Calculated properties

With HSE06 hybrid DFT, we obtain for SrCaAu2Ga2 [P-3m1] a formation energy per atom of -0.66 eV per atom.
With r2SCAN+rVV10, we obtain for SnSc₄Te₇ [P3̄m1] a formation energy per atom of -1.19 eV per atom.
With DFT-LDA, we obtain for MgZn₂S₃ [R3m] (remark: doubtful: it includes the strain energy of another functional's geometry) a formation energy per atom of -1.08 eV per atom.
Calculations on NaGeCl3 [R3c] (+2.25% biaxial strain in the (0001) plane) with DFT (PBEsol) yield an energy difference ΔE with respect to the unstrained lattice of 1.560 meV atom⁻¹ and a mean in-plane stress σ∥ (positive = tensile) of 0.401 GPa.
With mBEEF, we obtain for Cs4RbCuO2Se [P4/mmm] (remark: doubtful) a mh* (harmonic average over directions) of 2.488 m₀.
Calculations on VInSbF₆ [P3] with optB88-vdW+U yield a largest local spin magnetic moment μ_spin of 2.755 μB.
Calculations on Y₂S₂Te [Immm] with HSE06 hybrid DFT yield a theoretical electronic band gap of 2.64 eV.
With DFT (PBEsol), we obtain for rock-salt silver(I) chloride (remark: without LO-TO splitting) a highest Γ-point phonon frequency of 117 cm^-1. When AgCl (Fm-3m) is measured, the highest zone-centre phonon is 119 cm⁻¹ (25 K, far-infrared reflection).
Calculations on B₃Al₄P₃As₄ [R3m] with r2SCAN meta-GGA (remark: without LO-TO splitting) yield a highest Γ-point phonon frequency of 712 cm^-1.
With rVV10, we obtain for LaH2I [P-3m1] a c33 of 48.45 GPa, a c44 of 9.44 GPa and an isotropic Poisson ratio (VRH) of 0.261.
Calculations on Al₂CO (aluminum monoxycarbide) [R3̄m] (at 12 GPa) with r2SCAN meta-GGA yield a volume strain εV of -5.127 %.
With DFT (PBEsol), we obtain for Li₂SOH₂ [Pmn2₁] an ε(0) of 7.5.
Calculations on CsKRbLaI₆ [R3] with DFT-LDA yield a c33 of 11.45 GPa, a c44 of 3.55 GPa, a Γ-point frequency of the computational cell's topmost phonon branch of 144.4 cm^-1, an isotropic Poisson ratio (VRH) of 0.371, a vL (polycrystal) of 1.755 km s⁻¹ and a speed of sound (shear waves, polycrystal) of 0.796 km s⁻¹.
With r2SCAN meta-GGA, we obtain for BaZnO₂ (barium zincate) [Cmcm] (+2% biaxial strain in the (010) plane, other dimensions held) an energy difference ΔE with respect to the unstrained lattice of 8.413 meV atom⁻¹ and a mean in-plane stress σ∥ (positive = tensile) of 4.153 GPa.
Calculations on YScAu4 [C2/m] with HSE06 hybrid DFT yield a wavenumber of the lowest-lying optical phonon at the Brillouin zone centre (negative if imaginary) of 65.29 cm^-1.
Calculations on KInS [Pnma] with DFT (PBEsol) (remark: without LO-TO splitting) yield a highest Γ-point phonon frequency of 215 cm^-1.
Calculations on Ru2Rh4In5Ga [I4mm] (+2% uniaxial strain along [110]) with r2SCAN meta-GGA yield an a-axis length of 4.520 angstrom, a lattice parameter c of 18.86 angstrom, a density of 10.85 g/cc, a mean distance to the closest neighbouring atom of 2.723 angstrom, a minimum first-shell distance around Ga of 2.654 angstrom and a distance from gallium to the furthest atom in its first coordination sphere of 3.241 angstrom.
With PET-OMAD-S (machine-learned potential), we obtain for zinc-blende BP [F-43m] (-3.6% uniaxial strain along [001]) an energy difference ΔE with respect to the unstrained lattice of 11.82 meV atom⁻¹ and a uniaxial tensile stress (negative in compression) of -8.901 GPa.
With DFT (PBEsol), we obtain for AuNi₂Sn [P4/mmm] an atomic volume of 14.2 Å³/atom.
With OFR2, we obtain for Ni₂TaAl₃ [Cmmm] an average DOS within approximately ±0.2 eV of the Fermi level of 0.531 states/eV per atom.
With HSE06 hybrid DFT, we obtain for Pt₅Li [P4/mmm] (remark: without LO-TO splitting) a highest Γ-point phonon frequency of 435 cm^-1.
With r2SCAN meta-GGA, we obtain for Hg₇Se₆Te [R3m] (at 1 GPa) a theoretical electronic band gap of 0.00 eV.
Calculations on TiGe [Imm2] (on the lattice of SnGe) with SevenNet-l3i5 (machine-learned potential) yield a wavenumber of the lowest-lying optical phonon at the Brillouin zone centre (negative if imaginary) of -45.94 cm^-1.
Calculations on fcc elemental silver with LAK yield an atomic volume of 19.3 Å³/atom. Measurements on it find a volume of 17.06 Å³/atom (diffraction).